Calculated properties

1. perite (PbBiO2Cl): r²SCAN+rVV10 V/N 19.3 Å³/atom [experimental value: volume = 19.49 Å³/atom (diffraction)]
2. Ca2PdTiO6 (P21/m, No. 11): HSE06 calculated bandgap 1.82 eV
3. Na2MgGeO4 (Pmn21, No. 31): r2SCAN formation energy -2.17 eV/atom
4. BaYCuTe3 (Cmcm, No. 63): r²SCAN+rVV10, averaged at 300 K direction-averaged hole mass 0.48 mₑ
5. wurtzite AlN (P63mc, No. 186): r2SCAN calculated smallest direct gap 4.88 eV [experimental value: band gap = 6.2 eV (adamantine, 300 K)]
6. LiBH4 (Cmc21, No. 36): PBEsol density 0.73 g/cm3 [experimental value: LiBH4 (Pnma): density = 0.666 g/cm³]
7. TiFeSb (F-43m, No. 216): r2SCAN net spin moment 0.33 μ_B/atom
8. La4BC4N (Pm, No. 6): PBE calculated bandgap 0.00 eV